DFT results

| Compound | Symmetry | Method | Remark | Result | measured |
|---|---|---|---|---|---|
| eta-Ti3Cu3O | - | DFT-r2SCAN | - | largest atomic moment 0.26 μB; magnetisation 0.19 T; size of the spin polarisation at Fermi level 13 %; lead of parallel spins over the best other order 14 meV per magnetic atom | - |
| MgCr2O4 | Fd-3m | DFT-r2SCAN | - | largest atomic moment 2.41 μB; magnetisation 0.00 T; lead of parallel spins over the best other order -38 meV per magnetic atom | ordered moment = 2.2 μB (spinel, for Cr) |
| barium iridium oxide (Ba3Ir7O18) | #166 | DFT-r2SCAN | the magnetic order is undecided | largest atomic moment 0.22 μB; magnetisation 0.08 T; size of the spin polarisation at Fermi level 92 %; lead of parallel spins over the best other order 1.9 meV per magnetic atom | - |
| Co3Ni2Pd intermetallic | #12 | DFT-r2SCAN | - | largest atomic moment 1.99 μB; magnetisation 1.26 T; size of the spin polarisation at Fermi level 63 %; lead of parallel spins over the best other order 15.7 meV per magnetic atom | - |
| Co12Zn3InN3 | Amm2 | DFT-r2SCAN | - | largest atomic moment 2.08 μB; magnetisation 0.85 T; size of the spin polarisation at Fermi level 41 %; lead of parallel spins over the best other order 6 meV per magnetic atom | - |
| titanium tin osmium oxide (Ti15Sn4OsO40) | #2 | r2SCANh | the magnetic order is undecided | largest atomic moment 0.98 μB; magnetisation 0.04 T | - |
| Y4Pa3Bi7 | C2/m | DFT-r2SCAN | - | largest atomic moment 1.39 μB; magnetisation 0.00 T; size of the spin polarisation at Fermi level 0.00 %; lead of parallel spins over the best other order -23 meV per magnetic atom | - |
| MnCo10Ga4Al5 | I4/m | DFT-r2SCAN | the magnetic order is undecided | largest atomic moment 3.35 μB; magnetisation 0.29 T; size of the spin polarisation at Fermi level 43 %; lead of parallel spins over the best other order 1 meV per magnetic atom | - |
| Ba6Mg19In4 intermetallic | #12 | DFT-r2SCAN | - | largest atomic moment 0.04 μB; magnetisation 0.01 T; size of the spin polarisation at Fermi level 2 % | - |
| VSb2I2 | #166 | r2SCAN+rVV10 | - | largest atomic moment 2.64 μB; magnetisation 0.00 T; lead of parallel spins over the best other order -6 meV per magnetic atom | - |
| Rh2NbSn intermetallic | #139 | DFT-r2SCAN | the magnetic order is undecided | largest atomic moment 0.20 μB; magnetisation 0.10 T; size of the spin polarisation at Fermi level 21 %; lead of parallel spins over the best other order 1 meV per magnetic atom | - |
| Lu4Mn4B13C3 | #6 | DFT-r2SCAN | - | largest atomic moment 2.64 μB; magnetisation 0.00 T; size of the spin polarisation at Fermi level 0.00 %; lead of parallel spins over the best other order -12 meV per magnetic atom | - |